compound	symmetry	system	theory	remark	volume per atom [A^3/atom]	expt.
hexagonal scandium gallium oxide ScGaO₃	P6₃/mmc	ε_biax = -2.4% in the (112̄0) plane	GGA-PBEsol	-	10.7	-
Cu2SnS3	Cc	-1% biaxial strain in the (001) plane	DFT-LDA	-	18.8	unstrained Cu2SnS3 (Cc): volume 20.06 Å³/atom (293 K, diffraction)
monoclinic Ag-In compound AgIn	Pm	ε_biax = -0.8% in the (001) plane	GGA-PBEsol	doubtful: the cells may differ in a second way, such as a distortion that only some of them made, so their differences needn't come from the stated change	20.2	-
monoclinic Ga₂Al₂P₃As	Pm	ε_biax = +1.2% in the (100) plane	rSCAN	-	21.5	-
zinc-blende GaN	F-43m	+1.2% biaxial strain in the (001) plane	DFT-LDA	-	11.3	unstrained GaN (P63mc): volume 11.52 Å³/atom (diffraction)
monoclinic platinum palladium nickel silicide PtPdNi₂Si₄	Pm	ε_biax = +1% in the (010) plane	PW91	-	14.0	-
Sb4S3Se3	Pm	-	PBE+D3(BJ)	-	24.8	-
orthorhombic Ag-Cu-Sn compound Ag₃Cu₃Sn₂	Pmm2	ε_biax = -1.5% in the (100) plane	PET-MAD-S 1.6 (machine-learned potential)	-	16.3	-
rhombohedral cadmium zinc oxide CdZn₆O₇	R3m	-	DFT-LDA	-	12.0	-
orthorhombic Zr-Ta compound ZrTa	Cmmm	-	r²SCAN	-	20.1	-
Hg2Cd	I4/mmm	-	GGA-PBEsol	-	22.5	-
rhombohedral InGaPAs	R3m	-	RPBE	-	25.9	-